DFT results

With DFT (r2SCAN), we obtain for tetragonal CaAu₄Ag₂ (space group I4/mmm) a density of states N(E) averaged over approximately EF ± 0.2 eV of 0.300 states/eV per atom. With rVV10, we obtain for rhombohedral GeBi₂Te₄ (space group R3m) (remark: without LO-TO splitting) an ω_max(Γ) of 164 cm^-1. Experiment gives GeBi2Te4 (R-3m) a highest zone-centre phonon of 159.8 cm⁻¹ (single crystal, 4 K, Raman scattering). With rVV10, we obtain for rhombohedral BiTlSe₃ (space group R3m) (remark: without LO-TO splitting) an ω_max(Γ) of 155 cm^-1. With HSEsol, we obtain for tetragonal MgVGe (space group P4/nmm) (at 2 GPa) a density of states N(E) averaged over approximately EF ± 0.2 eV of 0.421 states/eV per atom.